First-principles data

| crystal | space group | system | method | remark | result | expt. |
|---|---|---|---|---|---|---|
| K3BiCd2O6 | C2/m | - | HSE06 hybrid DFT | - | theoretical lowest direct bandgap 2.74 eV; theoretical band gap in the presence of spin-orbit coupling 2.62 eV | - |
| Pr2Cd6O8(O2) | C2/m | - | r2SCAN meta-GGA | 4f levels left out | theoretical lowest direct bandgap 1.11 eV | - |
| BeB2CN4 | I-42m | - | r2SCAN meta-GGA | - | shear modulus of elasticity 357 GPa; Young's modulus 807 GPa | - |
| Ca3Y2Sb4 | R3 | - | r2SCAN meta-GGA | - | heat of formation -1.3 eV/atom | - |
| Au5Ge2As3 | P-1 | - | r²SCAN+rVV10 | - | heat of formation -0.1 eV/atom | - |
| Au2TaF3 | C2/m | - | r2SCAN meta-GGA | - | atomic volume 16 Å³ per atom | - |
| YIF8 | P-1 | - | r²SCAN+rVV10 | - | density 4.35 g/cc; formation energy ΔEcp relative to the most competing phases 29 meV per atom; cohesive energy per atom 4.11 eV/atom | - |
| Co2RuSb4 | Pc | - | r²SCAN+rVV10 | - | density 8.79 g/cc; formation energy ΔEcp relative to the most competing phases 107 meV per atom; cohesive energy per atom 4.06 eV/atom; density of states at the Fermi level 0.47 per eV per atom | - |
| TiTa3N4 | Pm-3m | (100) surface | r2SCAN meta-GGA | - | surface energy γ 1.2 J m-2 | - |
| MgVSiO4 | Imma | (100) surface | r²SCAN+U | - | IP 3.5 eV | - |
| Mn3CoSi4 | R3 | (11-20) surface | r2SCAN meta-GGA | - | surface energy γ 1.8 J m-2 | - |
| Ti2NbAl | Fm-3m | - | r2SCAN meta-GGA | - | heat of formation -0.2 eV/atom | - |
| GaBN2 | P21 | - | r2SCAN meta-GGA | - | atomic volume 10 Å³ per atom | - |
| CsFeO2 | Pbcm | - | r²SCAN+U | - | max. atomic moment 3.66 μ_B; magnetization 0.00 T; energy change from FM to the most stable non-FM ordering -357 meV per magnetic atom | CsFeO2 (Pbca): ordered moment 3.9 μB (for Fe, neutron powder diffraction) |
| Ba2CuCoN2 | Pbcm | - | r2SCAN meta-GGA | - | density 5.83 g/cc; formation energy ΔEcp relative to the most competing phases 26 meV per atom; cohesive energy per atom 4.21 eV/atom | - |
| HfAsSe | Immm | - | r²SCAN+D4 | - | bulk modulus 107 GPa | - |